- Mn2Zr2CSn2 [I4/mmm, No. 139]: LDA (remark: doubtful) volume 16 Å³/atom
- WNi8 [I4/mmm, No. 139], +1.2% uniaxial strain along [100]: optB88-vdW calculated band gap 0.0 eV
- ZnGa3AsTe4 [P1, No. 1]: r2SCANh calculated smallest direct gap 1.589 eV
- rutile vanadium(IV) oxide [P4_2/mnm, No. 136], +1.5% shear strain between [110] and [001]: PBEsol net moment 0.3 μB/atom
- Hg3ZnS2Se2 [Cmm2, No. 35]: MS2 onset of strong absorption (10 per μm) 1.857 eV, reflectance at 589 nm 29.58 %, refractive index at 589 nm 3.235, extinction coefficient at 589 nm 0.663, refractive index at 193 nm 2.062, extinction coefficient at 193 nm 1.443
- CrPt6Cu [Fm-3m, No. 225], at 4 GPa: PBEsol (remark: doubtful) density of states within about 0.2 eV of the Fermi level 1.099 states/eV per atom
- C36H30Se6 [P-1]: r2SCAN (remark: doubtful: it includes the strain energy of another functional's geometry) energy of formation 0.0 eV/atom
- TiPdNiGa [F-43m, No. 216]: MS-B86bl energy of formation -0.6 eV/atom
- Ag2CdSnSTe3 [Cc, No. 9]: HISS+SOC calculated band gap 0.8 eV
- Sr3Al2In4 [C2/m]: SG4 calculated band gap 0.0 eV
- MnFe4Pt3 [Pm, No. 6]: rMS-RPBEl density of states within about 0.4 eV of the Fermi level 0.719 states/eV per atom, largest spin moment on one atom 3.250 μB
- CoNiCu6 [P4/mmm, No. 123]: EAM (force field) volume 12 Å³/atom
- Y3TiSn2N2 [P3m1, No. 156]: PBEsol bulk modulus 110 GPa
- scotlandite (lead sulphite): SevenNet-l3i5 (machine-learned potential) volume 16 Å³/atom; vs expt.: volume = 14.77 Å³/atom (diffraction)
- AgSbS16F6 [C2/c, No. 15], at 1.5 GPa: r2SCAN+D3(BJ) (remark: doubtful: two programs disagree under rVV10) mean electron mass 1.67 m_e
- caesium tin bromide (CsSnBr3) [P4/mbm, No. 127], on the lattice of CsPbBr3: PBEsol onset of strong absorption (10 per μm) 1.951 eV, reflectance at 589 nm 25.46 %, refractive index at 589 nm 2.859, extinction coefficient at 589 nm 0.671, refractive index at 193 nm 1.779, extinction coefficient at 193 nm 0.709
- FeCo2Ni2 [R3m], +1.5% biaxial strain in the (0001) plane: MACE-MPA-0 (machine-learned potential) volume 11 Å³/atom
- Lu2Fe2O3Se2 [I4/mmm, No. 139]: PBEsol spin polarisation near the Fermi level -47.05 %, largest spin moment on one atom 2.475 μB
- α-La2WO6, -1.5% biaxial strain in the (001) plane: r2SCAN energy relative to the unstrained cell 4.565 meV/atom, mean in-plane stress, positive in tension -3.234 GPa
- Sr4Au3Sb [I4/mmm], +1% biaxial strain in the (001) plane: r2SCAN volume 30 Å³/atom
- Rb2NaSbO4 [I-4, No. 82], on the lattice of K2NaSbO4: PBEsol elastic constant C33 36.47 GPa, elastic constant C44 11.51 GPa, Poisson's ratio (Hill average) 0.410, longitudinal speed of sound in a polycrystal 3.542 km/s, transverse speed of sound in a polycrystal 1.381 km/s, elastic Debye temperature 176.8 K
- K2PbF2I4 [I4/mmm, No. 139]: SevenNet-l3i5 (machine-learned potential) volume 36 Å³/atom
- LaTiAl2O6 [P-3m1]: PBEsol volume 12 Å³/atom
- C16H24Cl2N2O4 [P-1, No. 2], +1% biaxial strain in the (001) plane: r2SCAN+D3(BJ)-ATM volume 9 Å³/atom; vs expt.: unstrained C16H24Cl2N2O4 (P-1): volume = 8.71 Å³/atom (100 K, diffraction)